First-principles data

MgCdZn2S4 (R3m), +1.5% biaxial strain in the (0001) plane by r2SCAN => mean electron mass 0.20 electron masses
trigonal SrSbAsO6 (P-31m, no. 162) by HSE06+BSE => binding energy of the lowest direct exciton 0.798 eV, reflectance at 589 nm 10.30 %, refractive index at 589 nm 1.946
orthorhombic Zn3SSeTe (Imm2, no. 44) by r2SCAN => hole mass (harmonic mean over directions) 0.293 m_e
FeS6F2 (P-1), spins alternating (100) planes by MS0 => calculated band gap 1.9 eV
rhombohedral Cu5Ge (R32, no. 155), +0.75% strain applied along the [11-20] axis by PBEsol => density of states within about 0.2 eV of the Fermi level 0.281 states/eV per atom, energy relative to the unstrained cell 0.276 meV/atom, uniaxial stress, positive in tension 0.962 GPa
tetragonal Fe3Pb4O8Cl (P4/mmm, no. 123), pressurized to 3 GPa by r2SCAN => volume 14 Å³ per atom [measured: Fe3Pb4O8Cl (P4mm) at ambient pressure: volume 14.70 Å³/atom (diffraction)]
CoNi3SiGe (P3m1), at 3 GPa by r2SCAN => volume 11 Å³ per atom
tetragonal CdLi5Y4La2 (I4/mmm, no. 139) by SevenNet-l3i5 (machine-learned potential) (remark: without LO-TO splitting) => top optical phonon 261 cm⁻¹